According to LDA, chalcopyrite CuGaS2 [I-42d] (-1% uniaxial strain along [110]) has a mean atomic volume of 18 Å^3/atom. Experiment gives unstrained CuGaS2 (I-42d) a volume of 18.75 Å³/atom (diffraction).

According to r²SCAN, RuC2 [Immm, #71] has a mean atomic volume of 9 Å^3/atom.

At the LDA level, HfTaWMo [Cmm2, #35] shows a mean atomic volume of 17 Å^3/atom.

At the r²SCAN level, Na2YAgI5Br [P1] shows a mean atomic volume of 38 Å^3/atom.

According to GGA-PBEsol, B20 PtAl [P213] (-1.6% biaxial strain in the (111) plane) has a mean atomic volume of 14 Å^3/atom.

At the PET-OMat-S (machine-learned potential) level, CsMg2Cd2As3 [P4mm, #99] shows a mean atomic volume of 28 Å^3/atom.

At the GGA-PBEsol level, gallium selenide (GaSe) [Fm-3m, #225] shows a mean atomic volume of 20 Å^3/atom. In the lab, GaSe (P63/mmc) shows a volume of 24.24 Å³/atom (diffraction).

At the GGA-PBEsol level, SrGaAlS4 [P4/nbm] shows a mean atomic volume of 23 Å^3/atom.